We ran HISS on Cu4PbSiS4Se2 in Cm (-3.6% biaxial strain in the (001) plane) (remark: doubtful) and found that its calculated band-gap energy is 0.3 eV. When Cu4Cl2IBr in I-4, #82 is calculated with ωB97X, the calculated band-gap energy is 7.0 eV. When AlNbF8 in Amm2 is calculated with HSE06+D3, the calculated band-gap energy is 6.5 eV. We ran rVV10 on the Sn-Pd-In compound SnPd4In in Cmmm, #65 and found that its calculated band-gap energy is 0.0 eV. When L12 PtNi3 in Pm-3m, #221 (-1% biaxial strain in the (111) plane) is calculated with DFT-PBEsol, the calculated band-gap energy is 0.0 eV. When the calcium gold silicide CaAu5Si2 in Immm, #71 (+1% uniaxial strain along [010]) is calculated with r²SCAN+SOC, the calculated band-gap energy is 0.0 eV. We ran r²SCAN+rVV10 on the yttrium nickel aluminum germanide Y2Ni3AlGe4 in P-4m2, #115 and found that its calculated band-gap energy is 0.0 eV. We ran DFT-HSE06 on Ga2AlN2P in Imm2, #44 (+0.5% biaxial strain in the (010) plane) and found that its calculated band-gap energy is 1.1 eV. We ran DFT-HSE06 on the V-Mo-Au compound VMo3Au2 in P1, #1 and found that its calculated band-gap energy is 0.0 eV. We ran DFT-r2SCAN on the Y-Cu-Zn-Ga compound YCuZnGa2 in I4mm, #107 and found that its calculated band-gap energy is 0.0 eV. We ran LAK on the Hf-Au-Cd compound Hf2Au4Cd3 in P-3m1, #164 and found that its calculated band-gap energy is 0.0 eV. When Hf3Zr3RuBi2 in P-62m is calculated with DFT-HSE06, the calculated band-gap energy is 0.0 eV. When LiAlSe2 in Aem2 is calculated with DSH, the calculated band-gap energy is 3.3 eV. Experimentally, LiAlSe2 (Pna21) has a band gap of 3.6 eV (powder, optical band gap). When Sn4SO7 in R3, #146 (+1.5% shear strain between [0001] and [1-100]) is calculated with mBJ, the calculated band-gap energy is 1.4 eV. When the lanthanum palladium silicide LaPdSi2 in Cmcm, #63 is calculated with HISS+SOC, the calculated band-gap energy is 0.0 eV. We ran DFT-r2SCAN on Rb2Ge3Te5 in C2/m, #12 (remark: doubtful: the gap is so narrow that the bands may be crossed or inverted) and found that its calculated band-gap energy is 0.1 eV. We ran DFT-PBEsol on the potassium dysprosium oxide KDyO2 in R-3m, #166 and found that its calculated band-gap energy is 0.0 eV. When the barium nickel silicide BaNi3Si in P4/nmm, #129 (on the lattice of BaAu3Si) is calculated with PBEsol+SOC, the calculated band-gap energy is 0.0 eV. We ran DSH on Sr2CdO2I2 in C2/m, #12 and found that its calculated band-gap energy is 5.1 eV. When Hf3Co6B3Si2Ge in Fmm2 (-2.25% biaxial strain in the (001) plane, other dimensions held) is calculated with r²SCAN+rVV10+SOC, the calculated band-gap energy is 0.0 eV. We ran DFT-HSE06 on Rb2Cu2STe in Amm2, #38 and found that its calculated band-gap energy is 2.5 eV. When C6H11AuCl2S3 in P212121, #19 is calculated with rVV10, the calculated band-gap energy is 2.9 eV. When C6Al2Cl10N2S4 in P-1, #2 (at 3 GPa) is calculated with rVV10, the calculated band-gap energy is 0.8 eV. When Ir4P4Se3S in R3, #146 is calculated with DFT-HSE06, the calculated band-gap energy is 2.4 eV. When Mn7Pd9 in I4/mmm is calculated with DFT-HSE06, the calculated band-gap energy is 0.0 eV. We ran N12 on Hf3S4SeTe in P3m1, #156 (-0.8% biaxial strain in the (0001) plane) and found that its calculated band-gap energy is 0.0 eV. When the Zn-In-Sn compound Zn2InSn2 in I4/mmm, #139 is calculated with HSEsol+SOC, the calculated band-gap energy is 0.0 eV. When In4AlP4Sb in Imm2, #44 is calculated with DFT-PBEsol, the calculated band-gap energy is 0.3 eV. When the zirconium platinum nickel silicide Zr2PtNi3Si4 in P-4m2, #115 is calculated with DFT-HSE06, the calculated band-gap energy is 0.0 eV. We ran DFT-r2SCAN on YCo2NiGa4 in R-3m (-1.5% uniaxial strain along [0001], other dimensions held) and found that its calculated band-gap energy is 0.0 eV. We ran DFT-HSE06 on the cadmium iron oxide CdFe2O4 in Imma, #74 and found that its calculated band-gap energy is 2.6 eV. In the lab, CdFe2O4 (Fd-3m) shows a band gap of 2.3 eV (n-type). When the vanadium molybdenum silicide V3Mo3Si2 in R32, #155 is calculated with DFT-HSE06, the calculated band-gap energy is 0.0 eV.